Crystal	Space group	Case	experimental value	Method	Remark	Result
PbSb2O6-type SrSb2O6	P-31m	-	band gap 5.0 eV (powder, optical)	HSE06@PBE	-	calculated widest gap near the Fermi level 4.704 eV; calculated gap between filled and empty levels 4.704 eV
ordered Ge1.5Si1.5N4	#146	neutral missing Si atom (v_Si), periodic cell with 28 atoms	-	LDA	-	calculated widest gap near the Fermi level 1.985 eV; calculated gap between filled and empty levels 0.000 eV
ordered In0.5Ga0.5AlO3	#8	-	-	PBE0	-	calculated widest gap near the Fermi level 5.260 eV; calculated gap between filled and empty levels 5.260 eV
CdCr2S4	I41/amd	Fe substituting for Cd, 1 in 4	undoped CdCr2S4 (spinel, Fd-3m): optical gap 1.57 eV (optical measurements)	HSE	doubtful	calculated widest gap near the Fermi level 1.962 eV
LiO4Br	-	substitutional Se impurity at the Br site (Se_Br) in a sheet, 1 in every 4 substituted	-	HSE	-	calculated widest gap near the Fermi level 4.161 eV; calculated gap between filled and empty levels 1.095 eV; net spin moment of the cell 1 μB; largest spin moment on one atom 0.222 μB
ordered KSn0.5Ge0.5Sb	#156	-	-	PBE0	-	calculated widest gap near the Fermi level 1.004 eV; calculated gap between filled and empty levels 1.004 eV
8H-SiC	P63mc	Al substituting for Si (site 1 of 4), 4.17% Al	undoped SiC (8H, P63mc): band gap 2.86 eV (indirect, exciton gap)	GGA-PBEsol	-	calculated widest gap near the Fermi level 1.342 eV; calculated gap between filled and empty levels 0.000 eV
zinc-blende titanium(IV) carbide	-	-	-	HSE03	-	calculated widest gap near the Fermi level 0.922 eV; calculated gap between filled and empty levels 0.922 eV
YScInN3	P3m1	-	-	r²SCAN	-	calculated widest gap near the Fermi level 1.557 eV; calculated gap between filled and empty levels 1.557 eV
ordered InGa0.5Al0.5O3	#146	substitutional Sn impurity at the Ga site (Sn_Ga), 1 in every 4 substituted	-	GGA-PBEsol	-	calculated widest gap near the Fermi level 1.822 eV; calculated gap between filled and empty levels 0.000 eV
SnSi5Ge6	#25	neutral Sn-on-Ge antisite (Sn_Ge) (site 4 of 4), periodic cell with 24 atoms	-	HSE06@PBE	-	calculated widest gap near the Fermi level 0.789 eV; calculated gap between filled and empty levels 0.789 eV
MgZnO2	R-3m	-	Mg0.5Zn0.5O (alloy): band gap 4.5 eV (film)	HSE	-	calculated widest gap near the Fermi level 4.131 eV; calculated gap between filled and empty levels 4.131 eV
AgTlTe	#62	-	-	mBJ	-	calculated widest gap near the Fermi level 1.092 eV; calculated gap between filled and empty levels 1.092 eV
aluminum(III) oxide	#148	-	Al2O3 (R-3c): band gap 9.57 eV (at an unstated temperature, by vacuum ultraviolet spectroscopy)	HSE06@PBE	-	calculated widest gap near the Fermi level 7.746 eV; calculated gap between filled and empty levels 7.746 eV
LiTiPO5	#62	neutral missing Li atom (v_Li), periodic cell with 32 atoms	-	GGA-PBE	-	calculated widest gap near the Fermi level 3.302 eV; calculated gap between filled and empty levels 0.000 eV
InGa2P3	P3m1	Zn substituting for Ga (site 1 of 2), 1 in 8	-	WC	-	calculated widest gap near the Fermi level 0.996 eV; calculated gap between filled and empty levels 0.000 eV
K3TaO8	#121	substitutional Nb impurity at the Ta site (Nb_Ta), 1 in every 4 substituted	-	HSE	-	calculated widest gap near the Fermi level 4.846 eV; calculated gap between filled and empty levels 4.846 eV
CaFCl	P4/nmm	neutral Cl vacancy, under +0.75% of biaxial strain in the (001) plane, 24-atom cell	-	PBEsol+D3	-	calculated widest gap near the Fermi level 4.314 eV; calculated gap between filled and empty levels 0.483 eV
ordered In0.5GaAl0.5O3	#146	-	-	HSE06@PBE	-	calculated widest gap near the Fermi level 4.322 eV; calculated gap between filled and empty levels 4.322 eV
hexagonal lanthanum trichloride	#176	substitutional S impurity at the Cl site (S_Cl), 1 in every 18 substituted	undoped LaCl3 (P63/m): band gap 7.0 eV	GGA-PBE	-	calculated widest gap near the Fermi level 2.362 eV; calculated gap between filled and empty levels 0.685 eV
beta-bismuth(I) iodide	-	substitutional Te impurity at the I site (Te_I) (site 2 of 2), 1 in every 12 substituted	undoped BiI (C2/m): band gap 0.09 eV (ARPES)	HSE	-	calculated widest gap near the Fermi level 0.703 eV; calculated gap between filled and empty levels 0.000 eV; largest spin moment on one atom 0.100 μB
ordered Sn0.5Ge0.5Se	#26	neutral missing Sn atom (v_Sn), periodic cell with 32 atoms	-	LDA	-	calculated widest gap near the Fermi level 0.473 eV; calculated gap between filled and empty levels 0.000 eV
ordered Hf0.75Zr0.25O2	#25	-	-	GGA-PBE	-	calculated widest gap near the Fermi level 4.406 eV; calculated gap between filled and empty levels 4.406 eV
TiSiC2	#186	-	-	LDA	-	calculated widest gap near the Fermi level 0.955 eV; calculated gap between filled and empty levels 0.955 eV